First-principles data

We ran PBEsol on WMo₂ (space group P-1, triclinic) (+1.5% (010) biaxial strain) (remark: without LO-TO splitting) and found that its maximum zone-center phonon frequency (no LO-TO splitting) is 259 cm^-1.
When CuO (space group P42/mmc) (-2.4% uniaxial strain along [100]) is calculated with PET-MAD-S 1.6 (machine-learned potential) (remark: without LO-TO splitting), the maximum zone-center phonon frequency (no LO-TO splitting) is 542 cm^-1. As measured, unstrained CuO (monoclinic (tenorite), C2/c) has a highest zone-centre phonon of 625 cm⁻¹ (powder, 300 K, Raman spectroscopy).
We ran PET-OMAD-S (machine-learned potential) on Sr₂LuWO₆ (space group C2/m, monoclinic) (strained +4.5% in shear between [100] and [010]) (remark: without LO-TO splitting) and found that its maximum zone-center phonon frequency (no LO-TO splitting) is 761 cm^-1.
When ZrRuAg₂ (space group P4/mmm, tetragonal) is calculated with PBEsol (remark: without LO-TO splitting), the maximum zone-center phonon frequency (no LO-TO splitting) is 212 cm^-1.